Computed values

MnCoRhGa [F-43m] was studied in r²SCAN, where its largest site-resolved magnetic moment equals 3.59 μ_B, its spontaneous magnetization equals 0.00 T, its unsigned degree of spin polarisation at E_F equals 0.0 % and its min(E_non-FM) − E_FM equals -21 meV per magnetic atom. When MnCoRhGa (alloy, Fm-3m) is measured, the saturation moment per atom is 0.8475 μB (5 K, SQUID magnetometry).

Within r2SCAN+U, Al2VO4(PO4) [P2221] is found to have a formation enthalpy of -2.8 eV/atom.

Ac3NS3 [R3c] (anion: N) was studied in r²SCAN, where its ΔE_hydrolysis (to NH3) equals -2.44 eV per H₂O.

Within G0W0 from r2SCAN, CsHgCl3 [I4/mcm] (start: r²SCAN) is found to have a smallest vertical quasi-particle gap at the G₀W₀ level with an r²SCAN reference of 2.03 eV and a ΔE_g (direct minus fundamental, G0W0 from r²SCAN) of 0.15 eV.

Within r²SCAN, Na3AgC4 [R-3m] is found to have an atomic volume of 19 Å3/atom.

Within r²SCAN, Ba2SrMoO6 [I4/m] is found to have a theoretical density of 5.85 g cm⁻³ and an atomization energy per atom of 5.72 eV/atom.

Within r²SCAN, K3CuMn2Te4 [Cm] is found to have a largest site-resolved magnetic moment of 4.32 μ_B, a spontaneous magnetization of 0.00 T and a min(E_non-FM) − E_FM of -63 meV per magnetic atom.

Within r²SCAN, Mn3Fe8AlS16 [Pm] is found to have a theoretical density of 3.83 g cm⁻³, a decomposition energy ΔE_d (compound minus competing phases) of 23 meV/atom, an atomization energy per atom of 4.21 eV/atom and a DOS(E_F) of 0.39 per eV per atom.

LiMnAs [P4/nmm] (transition: Néel) was studied in r2SCAN fit to orders, where its θ_CW (fit to energies of magnetic configurations) equals -2353 K, its magnon bandwidth from energy mapping equals 143 meV and its spin-wave speed c from a spin model fitted to the energies of magnetic orderings equals 42.1 km/s.

LuOI [R-3m] was studied in r2SCAN+rVV10, where its calculated bandgap equals 2.4 eV.

Within r2SCAN+rVV10, NH4FeF4 [I-4c2] is found to have a largest site-resolved magnetic moment of 3.96 μ_B, a spontaneous magnetization of 0.00 T and a min(E_non-FM) − E_FM of -132 meV per magnetic atom.

Within r2SCAN+U, CrMoO4 [P-42_1m] is found to have a formation enthalpy of -2.2 eV/atom.